With revTPSS, we obtain for chalcopyrite copper gallium telluride a computed min. direct gap of 0.47 eV. Measurements on it find a band gap of 1.24 eV (300 K, p-type).
Calculations on full-Heusler Ru₂TiSn with HSEsol yield a computed min. direct gap of 0.70 eV.
Calculations on melilite-type strontium magnesium disilicate (on the r2SCAN structure) with r2SCANh yield a computed min. direct gap of 6.40 eV.
Calculations on TmPO4 (I41/amd) with vdW-DF2 (remark: 4f levels left out) yield a computed min. direct gap of 5.64 eV.
Calculations on omeiite (OsAs2) (Pnnm) with PBE0 yield a computed min. direct gap of 2.30 eV.
With an optimally tuned hybrid with spin-orbit coupling, we obtain for CaTaO₂N (calcium tantalum oxynitride) (Pmc2₁) (on the r2SCAN structure) a computed min. direct gap of 2.86 eV. In the lab, CaTaO2N (perovskite, Pnma) shows an optical gap of 2.4 eV (powder, 298 K, diffuse reflectance onset).
Calculations on defect chalcopyrite zinc thiogallate (on the r2SCAN structure) with G0W0 from r2SCAN yield a computed min. direct gap of 4.01 eV.
Calculations on LiSrAl₃N₄ (strontium lithium nitridoaluminate) (P1̄) (on the r2SCAN structure) with G0W0 from r2SCAN yield a computed min. direct gap of 5.13 eV.
With QSGW with the vertex, we obtain for tetragonal lead tungstate (on the r2SCAN structure) a computed min. direct gap of 5.67 eV. When PbWO4 (I41/a) is measured, the band gap is 3.9 eV (scheelite).
With DD-RSH-CAM with spin-orbit coupling, we obtain for Pb₂NbO₂(SeO₃)₂Cl (P2₁) (on the r2SCAN structure) a computed min. direct gap of 4.91 eV.
Calculations on rock-salt SrSe (Fm-3m) (on the r2SCAN+rVV10 structure) with HSE06 yield a computed min. direct gap of 3.71 eV. When it is measured, the smallest direct gap is 4.47 eV (NaCl structure, 2 K, at X).
Calculations on minium (red lead) with r2SCAN0 yield a computed min. direct gap of 3.23 eV.
Calculations on PrAlO₃ (praseodymium aluminate) (R3̄c) with r2SCAN0 (remark: 4f levels left out) yield a computed min. direct gap of 6.61 eV.
With B3LYP, we obtain for Nd2Ti2O7 (P21) (remark: 4f levels left out) a computed min. direct gap of 4.97 eV.
Calculations on K₂ZnSn₂Se₆ (P4/ncc) with B3LYP yield a computed min. direct gap of 2.81 eV.
Calculations on Ba₂GaSe₄ (P2₁/c) with HSEsol yield a computed min. direct gap of 1.91 eV. Measurements on Ba2GaSe4 (P21/c) find a band gap of 1.63 eV (UV/vis/NIR diffuse reflectance).
Calculations on Li₂PbGeS₄ (I4̄2m) with BEEF-vdW yield a computed min. direct gap of 2.36 eV.
With G0W0 from HSE06, we obtain for γ-cesium lead iodide (Pnma) (on the r2SCAN+rVV10 structure) a computed min. direct gap of 3.10 eV.
With HSEsol, we obtain for Li2MoO4 (R-3) a computed min. direct gap of 6.18 eV.
With G0W0 from r2SCAN+U, we obtain for spinel cadmium ferrite (on the r2SCAN+U structure) a computed min. direct gap of 3.62 eV. Measurements on CdFe2O4 (alloy, Fd-3m) find a smallest direct gap of 2.1 eV (film, 130 nm, optical absorption).
With revTPSS, we obtain for Ca₂MgSi₂O₇ (dicalcium magnesium disilicate) (P4̄2₁m) a computed min. direct gap of 5.09 eV.
With HSEsol, we obtain for spinel CdCr2Se4 (Fd-3m) a computed min. direct gap of 1.46 eV. Experiment gives CdCr2Se4 (Fd-3m) a band gap of 1.16 eV (20 K).
With HSE06 with spin-orbit coupling, we obtain for PbVO₂(SeO₃)F (Pbca) (on the r2SCAN structure) a computed min. direct gap of 4.00 eV.
With r2SCAN+rVV10, we obtain for orthorhombic lithium thiogallate a computed min. direct gap of 3.66 eV. In experiments on LiGaS2 (Pna21), the band gap is 4.15 eV (orthorhombic Pna21, single crystal, optical absorption).